Calculated properties

Calculations on ordered Hg0.2Zn0.8S0.2Se0.8 (R3m) with PBEsol yield a V/N of 22.9 Å³ per atom.
With r²SCAN, we obtain for ZnGa3 (P4/mmm) (+0.5% uniaxial strain along [110]) a V/N of 17.0 Å³ per atom.
In the lab, Zn3P2 (P42/nmc) shows a volume of 18.59 Å³/atom (diffraction). With PBEsol, we obtain for α-trizinc diphosphide (P4_2/nmc) a V/N of 17.9 Å³ per atom.
With Hartree-Fock, we obtain for SrZnBiF (P4/nmm) (+0.5% biaxial strain in the (001) plane) a V/N of 25.4 Å³ per atom.
Calculations on Y2ZnMnO6 (C2/m) (spins ferromagnetic) with r²SCAN yield a V/N of 11.1 Å³ per atom.
Calculations on Ga2Al4P3Sb3 (P-4m2) with r²SCAN yield a V/N of 24.6 Å³ per atom.
With PBEsol, we obtain for Ca2LiGe3Al4 (P-4m2) a V/N of 19.7 Å³ per atom.
Measurements on unstrained ZnIn2Se4 (I-4) find a volume of 26.60 Å³/atom (diffraction). With rev-vdW-DF2, we obtain for zinc indium selenide (ZnIn2Se4) (R3m) (+2% biaxial strain in the (0001) plane) a V/N of 27.4 Å³ per atom.
Calculations on yttrium nickel borocarbide (YNi2B2C) (I4/mmm) with SevenNet-l3i5 (machine-learned potential) yield a V/N of 10.9 Å³ per atom.
Calculations on Mg2Pd5Ag3Au2 (Cm) with WC yield a V/N of 15.9 Å³ per atom.
With PBEsol, we obtain for ordered Na0.5Li0.5ScS2 (P3m1) (-3% biaxial strain in the (0001) plane) a V/N of 17.9 Å³ per atom.
Calculations on MnRh2WO8 (P2/m) with r²SCAN yield a V/N of 10.5 Å³ per atom.
With PBEsol, we obtain for PdPt5 (C2/m) a V/N of 14.9 Å³ per atom.
Experiment gives SrO (Fm-3m) a volume of 14.99 Å³/atom (diffraction). With LDA, we obtain for rock-salt SrO (Fm-3m) a V/N of 16.4 Å³ per atom.
With EAM (force field), we obtain for TiW2Mo4Al (R3m) (R3m order with 50% unlike pairs) a V/N of 16.2 Å³ per atom.
With PBEsol, we obtain for Hf4CuAl (P4/mmm) a V/N of 19.0 Å³ per atom.
Calculations on ordered Sc0.25Al0.5Ga0.25N (Cmmm) with PBEsol yield a V/N of 9.4 Å³ per atom.
Calculations on YSc4N5 (R-3m) (+2% uniaxial strain along [1-100]) with PBEsol yield a V/N of 11.9 Å³ per atom.
Calculations on ordered Cd2PdGa0.5Al0.5 (P-6m2) (-2.4% biaxial strain in the (0001) plane) with r²SCAN yield a V/N of 17.9 Å³ per atom.
Calculations on SrMg6Al2 (P4/mmm) (+0.75% biaxial strain in the (001) plane) with r²SCAN yield a V/N of 24.4 Å³ per atom.
With GFN1-xTB (tight binding), we obtain for Ir8Ni (I4/mmm) (-1% biaxial strain in the (110) plane) a V/N of 15.0 Å³ per atom.
Calculations on FeCo4Pd2Pt3 (Pmm2) (at 5 GPa) with PBEsol yield a V/N of 12.7 Å³ per atom.
With rVV10, we obtain for krypton (Kr) (Fm-3m) a V/N of 42.0 Å³ per atom.
As measured, unstrained Nb3B4 (Immm) has a volume of 10.97 Å³/atom (diffraction). Calculations on Nb3B4 (Immm) (+1% biaxial strain in the (100) plane) with PBEsol yield a V/N of 10.4 Å³ per atom.